First-principles data

cubic ZnCo₂Si (Fm3̄m) by PBEsol -> lattice constant a 5.556 Å
orthorhombic NiCoFe₂Ge₈ (Immm) by HSE06 (remark: doubtful) -> cell volume per atom 16.8 A^3/atom
gallium(III) nitride (GaN), (110) thin film, about 8 Å thick, with In for the outermost Ga by r2SCAN -> E_vac − E_F 3.88 eV
tetragonal AgLa₃Mg₂ (P4/mmm), (110) surface plane, 11.0 Å film by r2SCAN -> calculated band gap 0.00 eV
trigonal NiCa₂C₂ (P3̄m1), (010) surface plane, 6.6 Å film by HSE06 -> calculated band gap 0.00 eV
tetragonal Al₄NiCo₂Ru (P4/mmm) by r2SCAN -> magnetization M 0.11 μB/atom
orthorhombic Zr₅C₄N (Immm), neutral zirconium monovacancy (site 3 of 3), 30-atom cell by r2SCAN -> density of states N(E) averaged over approximately E_F ± 0.4 eV 0.209 states/eV per atom
trigonal Cd₂NaCsSb₂ (P3̄m1), (112̄0) surface plane, 9.7 Å film by r2SCAN -> electron affinity (EA) 2.70 eV
L12 Ir₃Ti, substitutional tungsten on the iridium site, 16.7% W by HSE06 -> density of states N(E) averaged over approximately E_F ± 0.4 eV 0.574 states/eV per atom
orthorhombic Pt₂YCa (Amm2), (010) surface plane, 9.6 Å film by optB88-vdW -> density of states N(E) averaged over approximately E_F ± 0.2 eV 0.577 states/eV per atom
SrO2 (Immm), (010) surface, 10.9 Å film by HSE06 -> calculated direct gap E_g,dir 3.136 eV
monoclinic europium(III) phosphate (EuPO₄) (P2₁/c) by PBEsol -> lattice constant a 6.341 Å, length of lattice vector b 6.895 Å, c 8.023 Å; vs lab value: b = 6.862 Å (diffraction, on the paper's own axes)
monoclinic Sn₂Ag₃Au₄ (C2/m) by HSE06 -> density of states N(E) averaged over approximately E_F ± 0.2 eV 0.208 states/eV per atom
monoclinic Pt₂IrLa₃ (C2/m), substitutional zinc on the platinum site (site 1 of 2), 1 in 12 by r²SCAN+rVV10 -> density of states N(E) averaged over approximately E_F ± 0.4 eV 0.610 states/eV per atom
monoclinic In₂Ag₆Au (C2/m) by HSE06 -> density of states N(E) averaged over approximately E_F ± 0.4 eV 0.246 states/eV per atom
Ta2WMn (Fm-3m), Cr substituting for W, 12.5% Cr by PBEsol -> density of states N(E) averaged over approximately E_F ± 0.4 eV 0.636 states/eV per atom
tungstenite (tungsten disulphide) (P6₃/mmc), substitutional silicon on the tungsten site, 1 in 8 by rVV10 -> calculated largest spacing between adjacent energy levels near the Fermi level 0.699 eV, calculated energy gap between occupied and unoccupied states 0.000 eV; vs lab value: undoped WS2 (2H, P63/mmc): band gap 1.4 eV (bulk, indirect)
Cs2CuAuCl2Br4 (I4/mmm), (100) surface, 7.5 Å film by HSEsol -> electron affinity (EA) 4.79 eV
NpSi3 (P4/mmm), Sr substituting for Np, 1 in 8 by PBEsol -> density of states N(E) averaged over approximately E_F ± 0.4 eV 1.089 states/eV per atom, degree of spin polarisation around E_F 9.21 %, max. atomic spin moment m_s 2.512 μB
tetragonal Ni₄Ti₃As₄ (I4̄2m), neutral nickel antisite on the titanium site (site 2 of 2), 33-atom cell, from the pure elements by r2SCAN -> ΔE_f 3.43 eV
monoclinic CuPt₅PdCo₄Fe (Pm) by r²SCAN+rVV10 -> density of states N(E) averaged over approximately E_F ± 0.4 eV 0.711 states/eV per atom, degree of spin polarisation around E_F -56.63 %, max. atomic spin moment m_s 3.350 μB
orthorhombic magnesium orthosilicate (Mg₂SiO₄) (Cmc2₁), substitutional scandium on the magnesium site (4-fold site), 1 in 12 by r2SCAN -> total magnetic moment per cell 0.958 μB, max. atomic spin moment m_s 0.580 μB
monoclinic Al₃Ag₅ (C2/m), (100) surface plane, 9.2 Å film by PBEsol -> surface energy γ 0.98 J/m^2
rhombohedral BiCoLa₃ (R3̄m), substitutional indium on the bismuth site, 1 in 7 by HSE06 (remark: doubtful: it includes the strain energy of another functional's geometry) -> substitution energy E_sub 0.86 eV